Computed values

K₃P in P6₃/mmc by PBE0@PBE → calculated smallest direct gap 1.425 eV
vacancy-ordered double perovskite SnCs₂Cl₆ in Fm3̄m, (111) face, 12.4 Å thin film by HSE06@PBE → calculated smallest direct gap 4.212 eV; vs measured: bulk SnCs2Cl6 (vacancy-ordered double perovskite, Fm-3m): band gap = 3.9 eV
ordered Ge₀.₂₅Si₀.₇₅ in R3m, (112̄0) face, 7.8 Å thick hydrogen-passivated film by PBE0@PBE → calculated smallest direct gap 2.474 eV
Zr3SnS8 in P-3m1, sheet, 3 layers by r²SCAN+rVV10 → calculated smallest direct gap 0.315 eV
2H-SnS₂ in P3̄m1, 2D form, 2L by HSE06@PBE → calculated smallest direct gap 2.529 eV; vs measured: bulk SnS2 (P-3m1): smallest direct gap = 2.88 eV (optical measurement)
3C-SiC in F4̄3m, (110) face, 15.4 Å thick hydrogen-passivated film by PBE → calculated smallest direct gap 1.702 eV; vs measured: bulk SiC (cubic, F-43m): smallest direct gap = 6.0 eV (300 K)
ordered Sn₀.₅Si₀.₅O₂ in Pmn2₁, (100) face, 8.9 Å thin film by PBE0@PBE → calculated smallest direct gap 2.980 eV
Si₂GeN₄ in P2₁/m by GLLB-SC → calculated smallest direct gap 6.087 eV
SnGe₂Te₃ in Cm, (010) face, 8.6 Å thin film by HSE06@PBE → calculated smallest direct gap 1.023 eV
LiF in Fm-3m, (001) surface, 16.0 Å film by PBE+D3(BJ) → calculated smallest direct gap 6.941 eV; vs measured: bulk LiF (Fm-3m): band gap = 14.2 eV (bulk)
Al₂GaAs₃, film with its surfaces parallel to the (100) planes, approximately 8 Å thick, {110} in cubic notation, with antimony replacing the outermost arsenic by HSE06@PBE → calculated smallest direct gap 1.555 eV
ordered Hf₀.₅Ti₀.₅C in R3̄m, (101̄0) face, 3.6 Å thin film by LDA → calculated smallest direct gap 0.487 eV
W3S3TeSe2 in Cm, sheet, 1 layer by HSE06@PBE → calculated smallest direct gap 2.175 eV
SiO₂, film with its surfaces parallel to the (101̄0) planes, t ≈ 7 Å, outermost O atoms replaced with S by r²SCAN+D3(BJ) → calculated smallest direct gap 1.823 eV
4H-Ge, (0001) face, 19.7 Å thick hydrogen-passivated film by PBE (remark: doubtful: the gap is so narrow that the bands may be crossed or inverted) → calculated smallest direct gap 0.120 eV
ordered Hf₀.₅Ti₀.₅O₂ in I4̄m2 by LDA+U → calculated smallest direct gap 2.808 eV